First-principles data

ZrTiS4 (zirconium titanium sulfide) in P2/m, #10, +3% biaxial strain in the (100) plane, other dimensions held
functional: HSE06+D3
calculated minimum direct band gap: 1.485 eV
strain energy: 18.02 meV per atom
avg. in-plane stress (+ = tension): 4.581 GPa

selenium trioxide in P-421c, #114, at 2 GPa
functional: HSEsol
calculated minimum direct band gap: 4.227 eV

silica in P21, #4, +3% shear strain between [100] and [010]
functional: DD-PBE0
calculated minimum direct band gap: 10.30 eV
lab value: unstrained SiO2 (P42/mnm): optical gap = 8.75 eV (single crystal, 290 K, optical absorption threshold)

silver sulfide in Cmcm, #63
functional: B1WC
calculated minimum direct band gap: 2.101 eV
lab value: Ag2S (P21/c): band gap = 0.9 eV (300 K)

Cs2KSbF6 in Fm-3m, #225
functional: PBE0
calculated minimum direct band gap: 6.207 eV
median optical transition energy: 13.89 eV

Ruddlesden-Popper strontium orthotitanate, +1.5% biaxial strain in the (001) plane
functional: r2SCANh
calculated minimum direct band gap: 3.344 eV

SiGeO4 in I-4
functional: HSE
calculated minimum direct band gap: 6.850 eV
GH: 26.14 GPa
Young's modulus (Voigt–Reuss–Hill average): 59.03 GPa
elastic tensor component C11: 75.44 GPa
elastic tensor component C12: -24.11 GPa
elastic tensor component C13: 19.55 GPa

ZnCdS4 in P21/c
functional: GGA-PBEsol
calculated minimum direct band gap: 1.587 eV

Na4HClBr2 in P2/m, #10
functional: HSE
calculated minimum direct band gap: 5.000 eV
reciprocal of the direction-averaged inverse hole effective mass: 2.126 m_e

Tl3AsS3 in R3m, #160, +0.8% biaxial strain in the (0001) plane
functional: HSE06@PBE
calculated minimum direct band gap: 1.296 eV

Mg2Zn4Se5Te in Cm, +2% biaxial strain in the (100) plane, other dimensions held
functional: GLLB-SC
calculated minimum direct band gap: 1.873 eV

Ba2ZnSeO6 in Fm-3m, #225, +2.4% uniaxial strain along [001], other dimensions held
functional: HSEsol
calculated minimum direct band gap: 0.916 eV

Sc3BiSeS5 in P21/m, #11
functional: HSE
calculated minimum direct band gap: 2.342 eV

C2H6Mg in P21/c, #14
functional: HSE06+D3
calculated minimum direct band gap: 4.882 eV
reciprocal of the direction-averaged inverse hole effective mass: 1.905 m_e

Hf2Sn3Se10 (hafnium tin selenide) in C2/m, #12, +1.5% biaxial strain in the (001) plane, other dimensions held
functional: HSE06+D3(BJ)
calculated minimum direct band gap: 0.817 eV

cesium hexafluoroaluminate in Fm-3m, #225
functional: HSE
calculated minimum direct band gap: 8.449 eV